SevenNet-l3i5 (machine-learned potential) predicts that SrAuP (P-6m2, No. 187) has a compression modulus of 59 GPa. PET-OMAD-S (machine-learned potential) gives PdAlSn (F-43m) a Hill-averaged shear modulus GH of 32.59 GPa, a Young's modulus (Voigt–Reuss–Hill average) of 87.95 GPa, a second-order elastic constant C11 of 133.4 GPa, a second-order elastic constant C12 of 79.22 GPa, a second-order elastic constant C44 of 36.88 GPa and a ν (Hill average) of 0.349. SevenNet-0 (machine-learned potential) predicts that Ba3Ti2O7 (Fmm2, No. 42) (-2.25% uniaxial strain along [010]) has an average volume per atom of 15.0 Å^3/atom. TPSS predicts that CaAgMgSi2 (I-4m2, No. 119) has an average volume per atom of 19.9 Å^3/atom. LDA gives MgZn3Se3Te (R3m) an average volume per atom of 24.2 Å^3/atom. PBEsol+SOC predicts that Mg5PdZn (P4/mmm) has a mean density of states in a window of roughly ±0.2 eV centred on EF of 0.374 states/eV per atom. LDA predicts that ordered BiTe1.5S0.5 (P1, No. 1) has an average volume per atom of 32.3 Å^3/atom. SCAN+rVV10 predicts that Ag2B (P-3m1) has a mean density of states in a window of roughly ±0.2 eV centred on EF of 0.247 states/eV per atom. HSE06 gives NbN (niobium nitride) (Pm-3m, No. 221) an average volume per atom of 12.5 Å^3/atom. Measurements on NbN (Fm-3m) find a volume of 10.50 Å³/atom (diffraction). SCAN predicts that BaMg2Zn (R3m) has a mean density of states in a window of roughly ±0.2 eV centred on EF of 0.800 states/eV per atom and a mean Fermi velocity ⟨vF⟩ of 4.011 10⁵ m/s. r²SCAN predicts that Si2Al (P4/mmm, No. 123) (on the lattice of Ga2Al) has a mean density of states in a window of roughly ±0.2 eV centred on EF of 0.480 states/eV per atom, an unscreened plasma energy averaged over polarisation directions of 11.62 eV, an in-plane Drude plasma frequency of 11.52 eV, an unscreened plasma frequency along c of 11.82 eV, a directionally averaged resistivity–mean free path product of 5.310 10⁻¹⁶ Ω m² and a ρλ figure of merit for basal-plane transport of 5.498 10⁻¹⁶ Ω m². SCAN0 gives ordered In0.25Al0.5Ga0.25As0.25Sb0.75 (Pm, No. 6) a calculated band gap of 1.54 eV.